1. CsFeF4 (I4_1/a): r²SCAN largest atom-resolved magnetic moment 3.80 μ_B, μ_0M_s 0.00 T, energy of the lowest non-ferromagnetic order relative to the ferromagnetic state -1 meV per magnetic atom
2. YMnAl (Amm2): r²SCAN largest atom-resolved magnetic moment 3.94 μ_B, μ_0M_s 0.18 T, absolute spin polarisation at the Fermi level 69 %, energy of the lowest non-ferromagnetic order relative to the ferromagnetic state -188 meV per magnetic atom
3. ZnMnSn2O6 (R3): r2SCAN+U largest atom-resolved magnetic moment 4.20 μ_B, μ_0M_s 0.00 T, energy of the lowest non-ferromagnetic order relative to the ferromagnetic state -1 meV per magnetic atom
4. SrNi2F6 (I-42m): r2SCAN+U largest atom-resolved magnetic moment 1.73 μ_B, μ_0M_s 0.00 T, energy of the lowest non-ferromagnetic order relative to the ferromagnetic state -62 meV per magnetic atom
5. CrPSe3 (Fdd2): GGA-PBE largest atom-resolved magnetic moment 2.83 μ_B, μ_0M_s 0.30 T, energy of the lowest non-ferromagnetic order relative to the ferromagnetic state 38 meV per magnetic atom [measured: CrPSe3 (C2/m): ordered moment 3.2 μB (for Cr, 25 K, neutron powder diffraction)]
6. ThFeCo2Ni2 (Cmmm): r²SCAN largest atom-resolved magnetic moment 2.83 μ_B, μ_0M_s 0.00 T, absolute spin polarisation at the Fermi level 0.0 %, energy of the lowest non-ferromagnetic order relative to the ferromagnetic state -7.9 meV per magnetic atom
7. Cs2KMnCl6 (I4/mmm): r2SCAN+U+rVV10 (remark: the magnetic order is undecided) largest atom-resolved magnetic moment 3.75 μ_B, μ_0M_s 0.15 T, energy of the lowest non-ferromagnetic order relative to the ferromagnetic state 0.0 meV per magnetic atom
8. Zn3Mn5O12 (P1): GGA-PBE largest atom-resolved magnetic moment 3.59 μ_B, μ_0M_s 0.00 T, energy of the lowest non-ferromagnetic order relative to the ferromagnetic state -67 meV per magnetic atom
9. pyrite-type manganese disulphide: r2SCAN+rVV10 largest atom-resolved magnetic moment 4.25 μ_B, μ_0M_s 0.00 T, energy of the lowest non-ferromagnetic order relative to the ferromagnetic state -127 meV per magnetic atom [measured: ordered moment 5 μB (for Mn, 4.2 K)]
10. Mn3Sb2 (P-4m2): r2SCAN+rVV10 largest atom-resolved magnetic moment 4.35 μ_B, μ_0M_s 0.46 T, energy of the lowest non-ferromagnetic order relative to the ferromagnetic state -276.5 meV per magnetic atom
11. Mn3NiBi3 (R3m): r²SCAN largest atom-resolved magnetic moment 4.15 μ_B, μ_0M_s 0.92 T, absolute spin polarisation at the Fermi level 63 %, energy of the lowest non-ferromagnetic order relative to the ferromagnetic state 60 meV per magnetic atom
12. KCrSn2O6 (P2/m): r2SCAN+U (remark: the magnetic order is undecided) largest atom-resolved magnetic moment 2.48 μ_B, μ_0M_s 0.00 T, energy of the lowest non-ferromagnetic order relative to the ferromagnetic state 0.0 meV per magnetic atom